Computed values

With DFT (LDA), we obtain for Ga5Al3Te2Se2S4 [P1, triclinic] a heat of formation of -0.58 eV atom⁻¹.
With revTPSS, we obtain for a neutral vacant silicon site (VSi) (site 3 of 4) in TiHfSi4 [Amm2, orthorhombic] (calculated in a cell of 30 atoms) an average DOS within approximately ±0.4 eV of the Fermi level of 0.297 states/eV per atom.
Calculations on neutral antisite copper on the gallium sublattice (CuGa) in Ga2CuInO4 [P-6m2, hexagonal] (calculated in a cell of 32 atoms) with DFT (r2SCAN) (remark: doubtful: the moment doesn't fit the electron count, so bands are partly filled on this k-mesh) yield a net magnetic moment of the simulation cell (spin only) of 1.892 μ_B and a maximum local spin moment of 0.863 μ_B.
With hybrid DFT (HSE06), we obtain for chalcopyrite CdGeAs2 (110) (8.6 Å slab) a calculated energy band gap of 1.24 eV. Experiment gives bulk CdGeAs2 (I-42d) a band gap of 0.53 eV.
With DFT (r2SCAN), we obtain for AlInP2 (100) [P-4m2, tetragonal] (18.0 Å slab) a conduction band minimum below the vacuum level of 4.16 eV.
With r2SCAN+rVV10, we obtain for LiNa2N3O6 (010) [Imm2, orthorhombic] (15.4 Å slab) (remark: doubtful: it includes the strain energy of another functional's geometry) a surface formation energy of 0.36 J/m².
Calculations on Pb substituting for Sc in Sc2O3 [R-3c] (3.57% Pb) with DFT (r2SCAN) yield a net magnetic moment of the simulation cell (spin only) of 1 μ_B and a maximum local spin moment of 0.151 μ_B.
Calculations on the (0001) surface of α-Ga2O3 [R-3c] (9.0 Å film) with DFT (r2SCAN) yield an IP of 7.02 eV.
Calculations on a nanosheet of CaAsTe3 [R-3, rhombohedral] (3-layer slab) with MACE-MPA-0+D3(BJ) (machine-learned potential) yield a cleavage energy of 0.42 J/m².
Calculations on the (010) surface of InGaSb2 [Cm] (11.4 Å film) with DFT (r2SCAN) yield a work function of 4.47 eV.
With DFT-PBE, we obtain for the (001) surface of B20 CoSi [P213] (6.6 Å film) (remark: doubtful: it includes the strain energy of another functional's geometry) a surface formation energy of 1.89 J/m².
Calculations on the (11-20) surface of CuPt-ordered Ga2PAs [R3m] (6.0 Å film) with WC+SOC yield a conduction band minimum below the vacuum level of 4.87 eV.
Calculations on the (010) surface of monoclinic ZrO2 [P21/c] (5.2 Å film) with DFT-PBE (remark: doubtful: it includes the strain energy of another functional's geometry) yield a surface formation energy of 2.24 J/m². In the lab, ZrO2 (monoclinic, P21/c) shows a mean surface energy of 1.9 J/m² (surface enthalpy, derived from calorimetric data).
Calculations on Al3GaO6 [R3, rhombohedral] with PBE+D3 yield a calculated largest energy gap near the Fermi level of 4.487 eV and a calculated energy gap between occupied and unoccupied states of 4.487 eV. Experimentally, Al3GaO6 (alloy, R-3c) has a band gap of 7.88 eV (film, XPS energy-loss onset).
Calculations on a tantalum dopant on a niobium site (TaNb) in NbHfN2 [P-6m2, hexagonal] (dopant: Ta, 11.1%) with DFT-PBE yield an average DOS within approximately ±0.4 eV of the Fermi level of 0.359 states/eV per atom.
With hybrid DFT (HSE06), we obtain for a neutral vacant barium site (VBa) in TiZrBa2O6 [Fm-3m, cubic] (calculated in a cell of 30 atoms) (remark: doubtful) a net magnetic moment of the simulation cell (spin only) of 2 μ_B.
With SevenNet-l3i5 (machine-learned potential), we obtain for AlGa2PAs2 [Cm, monoclinic] a lowest q = 0 optical phonon frequency ν_opt (minus sign if imaginary) of 87.04 cm-1.
Calculations on a sheet of W3S4Se2 [Cm] (1 layer) with DFT-PBE (remark: doubtful) yield a conduction band minimum below the vacuum level of 3.89 eV.
With DFT-PBEsol, we obtain for theta-Al2O3 [C2/m] a calculated energy band gap of 4.25 eV. In experiments on Al2O3 (C2/m), the band gap is 7.4 eV (θ).
With GFN1-xTB (tight binding), we obtain for CSi3 [R-3m, rhombohedral] an average DOS within approximately ±0.4 eV of the Fermi level of 0.136 states/eV per atom.
With DFT-PBEsol, we obtain for a cadmium dopant on an antimony site (CdSb) (next to 1 Se and 5 Te) in a sheet of Bi2Sb2SeTe5 (1/4 substitution) a substitution energy of 0.29 eV.
Calculations on neutral antisite arsenic on the indium sublattice (AsIn) in AlInPAs [R3m, rhombohedral] (28 atoms per supercell, pure elements as reference) with PBE+D3(BJ) (remark: doubtful: it includes the strain energy of another functional's geometry) yield an energy of formation of 1.41 eV.
Calculations on the (100) surface of LaZn2InAs [P4/nmm] (4.7 Å film) with DFT-PBE yield an average nearest-neighbor distance of 2.799 Å, a film thickness (nucleus to nucleus) of 2.892 Å and a minimum atomic pair distance r_min of 2.680 Å.
Calculations on Sn6CuAu5 (10-10) [P-3m1, trigonal] (3.7 Å slab) with SevenNet-l3i5 (machine-learned potential) yield a surface formation energy of 0.30 J/m².